DFT results

formula  symmetry  system  theory  remark  ionization potential [eV]  experimental value
TiSiO4  Cmmm  (100) surface, 9.4 Å film  DFT (PBE)  -  7.45  -
Ga$_{2}$AlAsSb$_{2}$(100) slab  Imm2  8.6 Å film  r2SCAN meta-GGA  -  4.88  -
BiSbSeTe$_{2}$  -  neutral vacant tellurium site (next to 2 Bi and 1 Sb) in a sheet, 20-atom cell  DFT (PBEsol)  doubtful  4.73  -
Sr2FeH6  Fm-3m  (111) surface, 17.2 Å film  HSE06 hybrid DFT  doubtful  3.78  -
alpha-quartz silica(0001) slab  -  9.1 Å film  RPBE+D3  -  8.23  SiO2 (amorphous): ionisation energy 9.4 eV
MgCd$_{2}$SeTe$_{2}$(11-20) slab  P3m1  9.1 Å film  DFT-LDA  -  5.76  -
wurtzite ZnTe  P63mc  (10-10) surface, 7.4 Å film  PBE+D3(BJ)  -  5.15  ZnTe (F-43m): ionisation energy 5.79 eV
ordered GaTe$_{0.75}$S$_{0.25}$  -  two-dimensional structure  r2SCAN meta-GGA  doubtful  5.75  -
lead(II) bromide  R-3m  two-dimensional structure, 3 layers  HSE06 hybrid DFT  -  7.58  -
zinc selenide(110) slab  -  9.8 Å film  DFT (PBE)  -  5.54  ionisation energy 6.82 eV ((110) face)
ordered Ge$_{0.5}$Si$_{0.5}$O$_{2}$(010) slab  Cmmm  15.3 Å film  DFT (PBEsol)  -  7.71  -
HgZnS2  R3m  (11-20) surface, 7.9 Å film  LAK  -  6.22  -